Benchmark for C2N2SeS2 (Pnma)

Volume
- calculated, PET-OMat-S+D3(BJ) (machine-learned potential): 19.05 Å³/atom
- calculated, r²SCAN+D4: 19.4 Å³/atom
- calculated, r²SCAN+D3(BJ)-ATM: 19.4 Å³/atom
- calculated, MACE-MPA-0+D3(BJ) (machine-learned potential): 19.87 Å³/atom
- calculated, HSE06+D3(BJ): 19.15 Å³/atom
- calculated, r²SCAN+D3(BJ): 19.2 Å³/atom
- calculated, r²SCAN+rVV10: 18.95 Å³/atom
- calculated, rVV10: 19.14 Å³/atom
- experiment: 20.39 Å³/atom (diffraction)
- experiment: 20.37 Å³/atom (diffraction)